Computed values

Ga4La3 (space group Immm) / PBEsol / E_f: -0.65 eV atom⁻¹
orthorhombic palladium disulfide / PET-OMat-S (machine-learned potential) (remark: doubtful: it includes the strain energy of another functional's geometry) / E_f: -0.28 eV atom⁻¹; vs measured: formation enthalpy -81 kJ/mol (298 K, thermochemical tables)
HfZnLi2S4 (space group P-42m) / PBEsol / E_f: -1.22 eV atom⁻¹
ZrSr6O8 (space group Fm-3m) / PBEsol / E_f: -3.01 eV atom⁻¹
GaAl3Se4TeS (space group Pm) / HSE06 / E_f: -0.88 eV atom⁻¹
AuLa (space group Pnma) / r2SCAN / E_f: -0.90 eV atom⁻¹
CdCa2I6 (space group P-31m) / LDA (remark: doubtful: it includes the strain energy of another functional's geometry) / E_f: -1.70 eV atom⁻¹
SnGeSSe3 (space group P3m1) / vdW-DF2 / E_f: -0.15 eV atom⁻¹
B2PSb (space group R3m) / rev-vdW-DF2 (remark: doubtful: it includes the strain energy of another functional's geometry) / E_f: 0.14 eV atom⁻¹
CdCaCs2I6 (space group P-3m1) / r2SCAN / E_f: -1.66 eV atom⁻¹
Y5LaSb6 (space group C2/m) / r2SCAN / E_f: -1.43 eV atom⁻¹
BiCu4Mg (space group F-43m) / r2SCAN / E_f: 0.01 eV atom⁻¹
Al4Cu3Ti7 (space group P4mm) / HSE06 / E_f: -0.24 eV atom⁻¹
Ag5HfMg4 (space group P4/mmm) / mBEEF (remark: doubtful: it includes the strain energy of another functional's geometry) / E_f: -0.26 eV atom⁻¹
Cu10ZrHf5 (space group I4mm) / BLYP (remark: doubtful: it includes the strain energy of another functional's geometry) / E_f: -0.12 eV atom⁻¹
Zn3Se2Te (space group P63mc) / BEEF-vdW (remark: doubtful: it includes the strain energy of another functional's geometry) / E_f: -0.60 eV atom⁻¹
Fe5O8 (space group C2/m) / HSE06 (remark: doubtful: it includes the strain energy of another functional's geometry) / E_f: -1.43 eV atom⁻¹
WMoS2Te2 (space group Pm) / r²SCAN+rVV10 / E_f: -0.57 eV atom⁻¹
BaMg3 (space group P63/mmc) / SCAN+rVV10 (remark: doubtful: it includes the strain energy of another functional's geometry) / E_f: 0.03 eV atom⁻¹
AuPt2Ca6 (space group P-31m) / PBEsol / E_f: -0.58 eV atom⁻¹
Ga4MgBa (space group P6/mmm) / r2SCAN / E_f: -0.38 eV atom⁻¹
GaZn3Cu (space group Cmcm) / optPBE-vdW (remark: doubtful: it includes the strain energy of another functional's geometry) / E_f: 0.01 eV atom⁻¹
RhSn (space group P63/mmc) / r²SCAN+SOC (remark: doubtful: it includes the strain energy of another functional's geometry) / E_f: -0.47 eV atom⁻¹
Ga3Al2As5 (space group C2/m) / PBEsol / E_f: -0.12 eV atom⁻¹